anisotropic Eliashberg theory in PBEsol gives tetragonal Mg2TiIn4 in I4/mmm an anisotropic Eliashberg T_c of 0.0 K. DFT (r2SCAN) predicts that orthorhombic NaLuTi2O6 in Pmn21 has a κ_lat along the a axis at 300 K from the phonon Boltzmann equation in r2SCAN of 3.81 W/(m K), a r2SCAN lattice thermal conductivity κ_L in the b direction at 300 K from the phonon Boltzmann equation of 3.22 W/(m K), a phonon thermal conductivity along the c axis at 300 K from r2SCAN Boltzmann transport calculations of 3.33 W/(m K), a phonon mean free path at 50% cumulative lattice thermal conductivity at 300 K (BTE, r2SCAN) of 25.3 nm, a lattice contribution to the thermal conductivity at 300 K (directional average, single isotope per element, r2SCAN + BTE) of 3.47 W/(m K) and a fractional four-phonon contribution to the inverse lifetime of heat-carrying phonons at 300 K from Boltzmann transport theory at the r2SCAN level of 7.8 %. r2SCAN, from the Fermi surface gives monoclinic Nb2Se in C2/m a ⟨ω_p⟩ of 2.44 eV. DFT (r2SCAN) gives orthorhombic NaPtGaO4 in Imma a volume per atom of 11.8 Å3/atom. When NbCoB2 (Pnma) is measured, the volume is 9.72 Å³/atom (diffraction). DFT (r2SCAN) predicts that orthorhombic NbCoB2 in Pnma has a volume per atom of 9.5 Å3/atom. AMSET without the carriers' screening of phonons (r2SCAN's bands fitted to HSE06's, with spin-orbit coupling) gives monoclinic silicon monoselenide (SiSe) in P21/c (temperature: 600, bands: hse06, carriers: holes, doping: 19) a relative contribution of polar optical phonons to hole scattering in the pure crystal at 600 K of 86 %, an inverse hole lifetime due to polar phonons in the impurity-free crystal at 600 K of 160.0 per ps, a p-type conductivity at p = 10¹⁹ cm⁻³ and 600 K (AMSET) of 19 S/cm and an AMSET thermopower at 600 K for 10¹⁹ cm⁻³ hole doping of 388 uV/K. r2SCAN+rVV10 predicts that hexagonal LaAuSn in P63mc has a total magnetic moment per atom of 0.00 μB per atom. HSE06 with spin-orbit coupling predicts that monoclinic AgAl3As2Te2 in C2 has a calculated band gap of 1.68 eV.